Calculated properties

Crystal  Space group  System  Method  Remark  Result  experimental value
PdCuSn4  P4/mmm  -  PET-OMAD-S (machine-learned potential)  -  E_form -0.23 eV per atom  -
As1 B2 Ga2 N3  No. 156  at p = 4 GPa  r²SCAN+rVV10  -  volume change -8.780 %  -
Co8 Mn4 Pb3 Si1  No. 166  -  DFT-r2SCAN  -  E_form 0.04 eV per atom  -
ordered Hg0.4Zn0.6S  No. 160  -3% strain applied along the [1-100] axis  PET-OMAD-S (machine-learned potential)  -  E_strain 3.748 meV atom⁻¹; applied uniaxial stress (σ > 0 for tension) -1.834 GPa  -
xenon  No. 194  -  HSE06+D3  -  density 3.029 g/cm^3; average nearest-neighbor distance ⟨dNN⟩ 4.666 angstrom; cell length a 4.672 angstrom; c lattice constant 7.614 angstrom; shortest distance between xenon and a neighbouring atom 4.666 angstrom  Xe (P63/mmc): a = 4.34 Å (film, 26 K); Xe (fcc, Fm-3m): density 3.77 g/cm³
Ag1 Lu1 O2  No. 194  -  HSEsol  -  calculated band gap 3.60 eV  -
TiSn2Pt2Se10  C2/m  -  r²SCAN+D3(BJ)  -  E_form -0.60 eV per atom  -
Mg2SnHg2S5  R3m  at 4 GPa  DFT-r2SCAN  -  average volume per atom 19.4 Å³/atom  -
As3 Ga5 N1 Sb1  No. 160  -  PET-OMat-S (machine-learned potential)  -  average volume per atom 22.5 Å³/atom  -
Co2 Ni1  No. 227  -  DFT-PBEsol  without LO-TO splitting  maximum zone-center phonon frequency (no LO-TO splitting) 463 cm⁻¹  -
Ga2 Hf5 Si3  No. 166  -  MACE-MPA-0 (machine-learned potential)  -  Voigt–Reuss–Hill shear modulus 37.86 GPa; Hill-averaged Young's modulus 100.8 GPa; elastic stiffness constant C11 124.3 GPa; elastic stiffness constant C12 80.93 GPa; elastic stiffness constant C13 88.68 GPa; elastic stiffness constant C33 132.5 GPa  -
Ba4Sn3Ge9  Cm  -1.6% uniaxial strain along [001]  DFT-r2SCAN  -  cell length a 11.50 angstrom; unit-cell parameter b 11.40 angstrom; c lattice constant 8.466 angstrom; density 6.112 g/cm^3; average nearest-neighbor distance ⟨dNN⟩ 2.821 angstrom; smallest first-neighbour distance of barium 3.403 angstrom  -
Al3 As7 Ga4  No. 146  -  SOGGA  -  E_form -0.31 eV per atom  -
Ga1 Mg1 N3 Si1  No. 9  +1% (001) biaxial strain  DFT-r2SCAN  -  average volume per atom 11.0 Å³/atom  -
Al5 As2 N2 Sb1  No. 160  -  PET-OMAD-S (machine-learned potential)  without LO-TO splitting  maximum zone-center phonon frequency (no LO-TO splitting) 690 cm⁻¹  -
Pd3Zn8  C2/m  -  DFT-HSE06  -  calculated band gap 0.00 eV  -
HfFe4Zr  F-43m  +2% uniaxial strain along [001]  PET-OMat-S (machine-learned potential)  -  average volume per atom 14.3 Å³/atom  -
HfZrVTe6  Cm  spins alternating (010) planes  r²SCAN+D3(BJ)  -  net magnetic moment μ 0.00 Bohr magnetons per atom  -
Au1 Ba1  No. 62  -0.75% strain applied along the [010] axis  DFT (LDA)  -  DOS near EF (about ±0.2 eV) 0.624 states/eV per atom; E_strain 0.236 meV atom⁻¹; applied uniaxial stress (σ > 0 for tension) -0.284 GPa  -
Al1 In1 N5 Sc3  No. 160  -  DFT-PBEsol  -  harmonic mean of the directional hole effective masses 0.629 m₀  -
Pb1 Pd1 Ti1  No. 216  -  DFT (LDA)  -  harmonic mean of the directional hole effective masses 0.836 m₀; Voigt–Reuss–Hill shear modulus 44.29 GPa; Hill-averaged Young's modulus 119.6 GPa; elastic stiffness constant C11 180.7 GPa; elastic stiffness constant C12 109.0 GPa  -
Ba1 Se3 Si1  No. 12  -  DFT-r2SCAN  doubtful  harmonic mean of the directional hole effective masses 1.115 m₀  -
LaRhIn4Si2  P4/mmm  -  DFT-HSE06  -  calculated band gap 0.00 eV  -
Hf1 Mo2 Se4 Te2  No. 8  -  r²SCAN+rVV10  -  average volume per atom 23.7 Å³/atom  -